DFT results

| Formula | Symmetry | System | Theory | Remark | Result | experiment |
|---|---|---|---|---|---|---|
| CrMnSe<sub>4</sub> | P2/m | - | r²SCAN+rVV10 | - | net magnetization 0.9 μ_B/atom | - |
| CaGd<sub>2</sub>O<sub>4</sub> | Fd-3m | neutral vacancy on the Gd sublattice (V<sub>Gd</sub>), 28-atom simulation cell | hybrid DFT (HSE06) | - | theoretical widest gap in the density of states around E<sub>F</sub> 4.058 eV; theoretical HOMO-LUMO gap 0.000 eV; total spin moment m<sub>s</sub> of the cell 46 Bohr magnetons; maximum site-projected spin moment 6.847 Bohr magnetons | - |
| RbICl | P-1 | (100) surface, 18.3 Å film | hybrid DFT (HSE06) | - | specific surface energy 0.1 J/m2 | - |
| MnFe<sub>3</sub> | P4/mmm | (110) facet, 7.8 Å thick layer | DFT-PBEsol | - | net magnetization 2.0 μ_B/atom | - |
| Li6UO6 | R-3m | - | r²SCAN+SOC | - | cell volume per atom 11 Å³ per atom | volume = 11.35 Å³/atom (diffraction) |
| Y<sub>2</sub>CoNi<sub>3</sub>Ga<sub>4</sub> | P-4m2 | neutral vacancy on the Ga sublattice (V<sub>Ga</sub>) (site 1 of 3), vs. pure elements, 30 atoms/cell | DFT (r2SCAN) | - | defect formation energy 1.7 eV | - |
| Nb9Bi2S16 | Cm | middle pair | HSE06+D3(BJ) | doubtful: it includes the strain energy of another functional's geometry | pair interaction energy (negative = attractive) 0.467 eV | - |
| Rh<sub>3</sub>Co<sub>4</sub> | R-3m | (11-20) facet, 5.2 Å thick layer | DFT (LDA) | doubtful: it includes the strain energy of another functional's geometry | specific surface energy 3.1 J/m2 | - |
| CaScHf<sub>2</sub>N<sub>4</sub> | Imma | (110) facet, 9.1 Å thick layer | DFT (LDA) | doubtful: it includes the strain energy of another functional's geometry | specific surface energy 1.6 J/m2 | - |
| Nb<sub>4</sub>BSi | P4/mcc | vanadium atom occupying a Nb lattice site, 1-in-16 replacement | DFT (r2SCAN) | doubtful: the cells may differ in a second way, such as a distortion that only some of them made, so their differences needn't come from the stated change | mean density of states in a window of roughly ±0.4 eV centred on E<sub>F</sub> 0.489 states/eV per atom | - |
| In3NAsSb | Cm | neutral In vacancy (site 2 of 3), 36-atom cell | DFT (LDA) | - | mean density of states in a window of roughly ±0.4 eV centred on E<sub>F</sub> 0.192 states/eV per atom | - |
| ScBiSe3 | P21/m | - | hybrid DFT (HSE06) | - | theoretical E<sub>gap</sub> 1.6 eV | - |